Crystal & Space group & System & lab value & Method & Remark & Result \\
\hline
kagome metal Bi$_{5}$Ti$_{3}$Cs & - & - & - & HSE06+D3 & - & volume 28 Å^3/atom \\
CdDyCsSe$_{3}$ & Cmcm & on the r2SCAN+rVV10 structure & band gap 2.51 eV (single crystal, (001) face) & HISS & 4f levels left out & calculated band gap 3.5 eV \\
Fe$_{14}$Y$_{2}$B & P4$_{2}$/mnm & - & - & DFT (PBE) & - & formation energy from the elements -0.1 eV atom⁻¹ \\
Hg$_{3}$Tl$_{2}$Se$_{4}$ & C2/c & - & optical gap 1.57 eV (at an unstated temperature) & r²SCAN+D4 & - & calculated E$_{g}$^dir 1.53 eV \\
hcp technetium & P6$_{3}$/mmc & - & bulk modulus 281 GPa & DFT-LDA & - & incompressibility 343 GPa \\
tetragonal bismuth(III) oxychloride & - & - & - & optB88-vdW & without LO-TO splitting & top zone-centre optical mode 462 1/cm \\
Cs2SnI6 & Fm-3m & - & - & revPBE+D3 & - & formation energy from the elements -0.9 eV atom⁻¹ \\
rocksalt europium monotelluride & - & - & EuTe (phase not stated): zone-centre LO phonon 145 cm⁻¹ (1.8 K, resonant Raman scattering) & r²SCAN+D4 & the same as without the splitting, since it is a metal in r²SCAN+D4 & ω$_{max}$(Γ) with LO-TO splitting 113 1/cm \\